Calculated properties

Compound  Space group  System  Theory  Remark  Result  observed
hexagonal AgCo(11-20)  No. 187  5.3 Å thick film  PBE  doubtful  near-E_F spin polarization -63.99 %  -
tetragonal Hg2Mg(100)  No. 139  5.9 Å thick film  PBE  -  electron work function 3.9 eV  -
rhombohedral ZnMg6S7  No. 166  -  HSE06+D3(BJ)  -  computed largest spacing between adjacent energy levels near the Fermi level 2.932 eV; computed energy gap between occupied and unoccupied states 2.932 eV  -
CoPdNi4Si12  Cmmm  -  r2SCAN  -  computed band-gap energy 0.0 eV  -
AlNi  -  slab model of the (110) surface, about 8 Å thick, with silicon in place of the outermost aluminum  PBE  -  electron work function 4.8 eV  -
tetragonal Zn3CuNi2  No. 123  -  MACE-MPA-0 (machine-learned potential)  without LO-TO splitting  highest Γ-point phonon frequency 225 cm-1  -
orthorhombic MnK2PI  No. 46  neutral P antisite on the Mn site, supercell size: 30 atoms, reference: pure elements  PBE  not the ground state  formation energy -0.3 eV  -
half-Heusler BiCuMg(110)  -  11.2 Å thick film  optB88-vdW  -  mean density of states in a window of roughly ±0.2 eV centred on E_F 0.209 states/eV per atom  -
trigonal GaScN2(11-20)  No. 156  5.0 Å thick film  PBEsol  -  valence band maximum below the vacuum level 4.5 eV  -
scheelite-type PbWO4  I41/a  N substituting for O, 1 in 16  PBEsol  -  ΔE_sub 4.9 eV  -
InGaN2  R3m  -  PET-OMat-S+D3(BJ) (machine-learned potential)  -  E_f -0.3 eV atom⁻¹  -
hexagonal MnB2  No. 191  -  PBE  -  mean density of states in a window of roughly ±0.4 eV centred on E_F 0.253 states/eV per atom; largest single-site spin moment (m_max) 2.234 μ_B  ordered moment 2.6 μB (powder, for Mn, neutron diffraction)
MgO  Fm-3m  (001) surface, 12.6 Å film  LDA  -  conduction band minimum below the vacuum level 1.3 eV  MgO (rocksalt, Fm-3m): electron affinity 0.85 eV (300 K)
β-Ge3N4  -  -  HSE06  -  computed band-gap energy 3.5 eV  -
MgZn3O4  Amm2  (010) surface, 7.8 Å film  PBEsol  -  valence band maximum below the vacuum level 5.9 eV  -
Sn2Zr2S4TeSe3  -  ultrathin sheet  PBEsol  -  E_mix (reference: ZrSnS2Se2 and ZrSnS2Te2 sheets of the same type) 0.429 meV per atom  -
In2GaBAlSb5  C2  -  PBEsol  -  atomic volume 29 Å³ per atom  -
orthorhombic NbTaAl2O8  No. 71  -  SevenNet-0 (machine-learned potential)  -  bulk modulus K 206 GPa  -
tetragonal Hf2Ti3C2N3  No. 139  substitutional P on the C site, 10% P doping  PBE  -  cell parameter a 3.181 Å; c-axis length 22.01 Å; average distance from the dopant site to its 6 nearest neighbors 2.399 Å; volume change per atom 2.349 %  -
orthorhombic PtSi(001)  -  11.8 Å thick film  PBEsol  -  avg. NN distance r_NN 2.405 Å; film thickness measured between the outermost atomic centers 10.81 Å; minimum distance between any two atoms 2.368 Å  -
rhombohedral NbLaN2Cl2  No. 160  ultrathin sheet, 2L  PBE+D3(BJ)  doubtful  conduction band minimum below the vacuum level 5.6 eV  -
fluorite-type Al2Cu  Fm-3m  Au substituting for Cu, 1 in 8  rSCAN  -  mean density of states in a window of roughly ±0.4 eV centred on E_F 0.263 states/eV per atom  -
orthorhombic Sb2Se3  No. 62  ultrathin sheet, 1L  LDA  -  directionally averaged hole effective mass (harmonic mean) 0.860 mₑ  -
TiVO4  Cmmm  (010) surface, 9.8 Å film  LDA  doubtful: it includes the strain energy of another functional's geometry  γ_surf 0.9 J/m²  -
trigonal Cu2Cs6SO  No. 164  -  r2SCAN  -  directionally averaged hole effective mass (harmonic mean) 1.548 mₑ  -
cubic PbTiBa2O6  No. 225  -  RPBE  -  computed largest spacing between adjacent energy levels near the Fermi level 1.449 eV; computed energy gap between occupied and unoccupied states 1.449 eV  -
trigonal Sc2YN3  No. 164  -  PET-MAD-S 1.6 (machine-learned potential)  without LO-TO splitting  highest Γ-point phonon frequency 635 cm-1  -
trigonal Mo4S5Se3  No. 156  neutral Se antisite on the S site (site 5 of 5), simulation box of 36 atoms  PBE0@PBE  -  computed largest spacing between adjacent energy levels near the Fermi level 1.706 eV; computed energy gap between occupied and unoccupied states 1.706 eV  -
tetragonal RuCuBaAs2(100)  No. 119  6.2 Å thick film  PBE  -  mean density of states in a window of roughly ±0.2 eV centred on E_F 0.429 states/eV per atom  -
rhombohedral Al2AsSb(11-20)  No. 160  8.4 Å thick film  r2SCAN  -  avg. NN distance r_NN 2.494 Å; film thickness measured between the outermost atomic centers 7.215 Å; minimum distance between any two atoms 2.424 Å  -
tetragonal Mg4LaSi3  No. 123  neutral H interstitial, supercell size: 32 atoms, reference: pure elements  PBEsol  -  formation energy -0.1 eV  -
Ga2Al2P3As  Pmm2  neutral Al-on-P antisite (site 1 of 2), 32-atom cell, from the pure elements  PBE  -  formation energy 3.5 eV  -